First-principles data

We ran r²SCAN on monoclinic RbKCu4Cl4I2 (space group Pm) ((100) biaxial strain, ε = +3%) and found that its volume per atom is 26.9 Å³/atom.
When ScPd2Pb (space group Fm-3m) is calculated with MS2, the volume per atom is 18.0 Å³/atom.
We ran GGA-PBEsol on monoclinic TaHfC2 (space group C2/m) and found that its volume per atom is 11.5 Å³/atom.
When monoclinic Mg2Be2Zn3S7 (space group Cm) is calculated with MACE-MPA-0 (machine-learned potential), the volume per atom is 19.2 Å³/atom.
We ran r²SCAN+rVV10 on tetragonal CaTi2In4 (space group I4/mmm) and found that its volume per atom is 21.8 Å³/atom.
When 1T-NbSe2 (space group P-3m1) (uniaxially strained by +2.4% along [11-20]) is calculated with LDA, the volume per atom is 20.6 Å³/atom. As measured, unstrained NbSe2 (P-6m2) has a volume of 21.56 Å³/atom (diffraction).
We ran GGA-PBEsol on cubic Pd3Al (space group Pm-3m) and found that its volume per atom is 14.3 Å³/atom.
When tetragonal TaCo3 (space group I4/mmm) is calculated with HSEsol (remark: doubtful: a missing or small moment may come from starting with too little spin, or none), the volume per atom is 11.3 Å³/atom. In experiments on TaCo3 (Pm-3m), the volume is 12.36 Å³/atom (diffraction).
We ran r²SCAN on tetragonal TiCo4Ge3 (space group I4/mmm) and found that its volume per atom is 12.2 Å³/atom.
When monoclinic MoSe2 (space group C2/m) ((100) biaxial strain, ε = +1.5%) is calculated with LDA, the volume per atom is 19.8 Å³/atom.
When cubic TaFe4Zn (space group F-43m) is calculated with HISS (remark: doubtful), the volume per atom is 14.0 Å³/atom.
When C2H8BrNOGe (space group P-1) (at 4.5 GPa) is calculated with r²SCAN+D3(BJ), the volume per atom is 9.0 Å³/atom.
When monoclinic LiCdInSe3 (space group Cm) ((010) biaxial strain, ε = +2%) is calculated with r²SCAN, the volume per atom is 27.8 Å³/atom.
We ran r²SCAN+rVV10 on monoclinic PtS2F2 (space group C2/m) and found that its volume per atom is 18.7 Å³/atom.
We ran HSE on rhombohedral Mg2MoInO6 (space group R3) ((0001) biaxial strain, ε = +2%) and found that its volume per atom is 11.3 Å³/atom.
When pseudobrookite-type Al2TiO5 (uniaxially strained by +2% along [001]) is calculated with MACE-MPA-0 (machine-learned potential), the volume per atom is 10.6 Å³/atom.
When tetragonal Y6Ir4AgAu (space group I4/mmm) is calculated with GGA-PBEsol, the volume per atom is 20.5 Å³/atom.
We ran rVV10 on C5BCl2MnO5 (space group Fdd2) and found that its volume per atom is 16.5 Å³/atom. When it is measured, the volume is 17.30 Å³/atom (173 K, diffraction).
When rhombohedral GeI3 (space group R-3) ((10-10) biaxial strain, ε = +1.5%) is calculated with r²SCAN+D3(BJ), the volume per atom is 43.9 Å³/atom.
When cubic Y4Ir7Si6 (space group Im-3m) is calculated with r²SCAN+SOC, the volume per atom is 16.5 Å³/atom.
When hexagonal Zr4SiCdC2 (space group P-6m2) is calculated with PET-MAD-S 1.6 (machine-learned potential), the volume per atom is 17.3 Å³/atom.
We ran optPBE-vdW on monoclinic Ge2Te5 (space group C2/m) and found that its volume per atom is 33.7 Å³/atom.
When Ti6MoAl5 (space group Cmmm) is calculated with optPBE-vdW, the volume per atom is 16.2 Å³/atom.
When rhombohedral LaPdCuGa (space group R3m) is calculated with HSE, the volume per atom is 20.5 Å³/atom.